Calculated properties

| formula | symmetry | system | experimental value | functional | result |
|---|---|---|---|---|---|
| trigonal MgScNi | No. 157 | Cu on the Ni site (9-fold site), 1 in 9 | - | r2SCAN | unit-cell parameter a 6.994 Å; unit cell dimension c 3.749 Å; average distance from the dopant site to its 9 nearest neighbors 2.822 Å; atomic volume change ΔΩ/Ω0 0.772 % |
| trigonal Co₃CuAu₅In₆ | No. 157 | middle pair | - | PBEsol | unit-cell parameter a 7.604 Å; unit cell dimension c 10.85 Å; shortest Cu···Cu pair distance d_min 4.390 Å |
| orthorhombic BaSi₂ | No. 62 | Rh on the Si site (site 2 of 3), 1 in 16 | - | PBEsol | unit-cell parameter a 8.659 Å; b-axis lattice constant 6.652 Å; unit cell dimension c 11.49 Å; average distance from the dopant site to its 3 nearest neighbors 2.461 Å; atomic volume change ΔΩ/Ω0 -0.528 % |
| ZrS2 | P63mc | Se substituting for S (site 1 of 2), 1 in 16 | - | r2SCAN+D3(BJ) | unit-cell parameter a 3.684 Å; unit cell dimension c 11.86 Å; average distance from the dopant site to its 3 nearest neighbors 2.685 Å; atomic volume change ΔΩ/Ω0 0.868 % |
| Ni5Ga3 | Cmmm | Pb substituting for Ga (next to 4 Ga and 8 Ni), 1 in 12 | - | r2SCAN | unit-cell parameter a 6.754 Å; b-axis lattice constant 7.530 Å; unit cell dimension c 3.726 Å; average distance from the dopant site to its 12 nearest neighbors 2.685 Å; atomic volume change ΔΩ/Ω0 3.034 % |
| cubic PdSbF₆ | No. 225 | Pb on the Sb site, 1 in 4 | - | r2SCAN | unit-cell parameter a 8.520 Å; average distance from the dopant site to its 6 nearest neighbors 2.340 Å; atomic volume change ΔΩ/Ω0 2.788 % |
| hexagonal Sc₂Fe₃Al | No. 194 | Y on the Sc site, 1 in 12 | - | r2SCAN | unit-cell parameter a 5.096 Å; unit cell dimension c 8.269 Å; average distance from the dopant site to its 16 nearest neighbors 3.043 Å; atomic volume change ΔΩ/Ω0 1.242 % |
| monoclinic Sr₂AlGeP | No. 11 | Bi on the Ge site, 1 in 8 | - | r2SCAN | unit-cell parameter a 7.546 Å; b-axis lattice constant 4.287 Å; unit cell dimension c 9.445 Å; average distance from the dopant site to its 2 nearest neighbors 2.795 Å; atomic volume change ΔΩ/Ω0 1.252 % |
| ordered ZrSe₁.₅Te₀.₅ | - | atomically thin sheet | - | r2SCAN | unit-cell parameter a 6.694 Å; b-axis lattice constant 7.735 Å; thickness between the outermost atoms 3.381 Å |
| rhombohedral Ca₂Rh₃Ni | No. 166 | Pt on the Ni site, 1 in 4 | - | PBEsol | unit-cell parameter a 5.269 Å; unit cell dimension c 12.58 Å; average distance from the dopant site to its 6 nearest neighbors 2.643 Å; atomic volume change ΔΩ/Ω0 1.417 % |
| MgTiPd2 | Cmmm | - | - | PBEsol | unit-cell parameter a 4.101 Å; b-axis lattice constant 4.100 Å; unit cell dimension c 7.292 Å; crystallographic density Dx 7.720 g cm⁻³; avg. NN distance rNN 2.728 Å; mean bond length at the Ti site for 8-fold coordination 2.712 Å |
| tetragonal ordered CdSe₀.₆Te₀.₄ | No. 119 | - | - | PBEsol | unit-cell parameter a 4.427 Å; unit cell dimension c 31.07 Å |
| La2Ag2Al3 | C2/m | Pb substituting for Al (5-fold site), 1 in 12 | - | r2SCAN | unit-cell parameter a 11.07 Å; b-axis lattice constant 4.626 Å; unit cell dimension c 6.920 Å; average distance from the dopant site to its 5 nearest neighbors 2.908 Å; atomic volume change ΔΩ/Ω0 1.730 % |
| tetragonal InTe | - | - | a = 8.438, c = 7.141 Å (single crystal, 300 K, single-crystal X-ray diffraction) | r2SCAN | unit-cell parameter a 8.604 Å; unit cell dimension c 7.208 Å |
| monoclinic TaMo₃Se₆Te₂ | No. 8 | - | - | r2SCAN+D3(BJ) | unit-cell parameter a 27.11 Å; b-axis lattice constant 3.398 Å; unit cell dimension c 5.884 Å; crystallographic density Dx 7.505 g cm⁻³; avg. NN distance rNN 2.571 Å; conventional unit-cell parameter β 102.1 degrees |
| monoclinic ordered In₀.₁₂₅Ga₀.₈₇₅P₀.₇₅Sb₀.₂₅ | No. 6 | - | - | r2SCAN | unit-cell parameter a 8.031 Å; b-axis lattice constant 4.014 Å; unit cell dimension c 12.02 Å |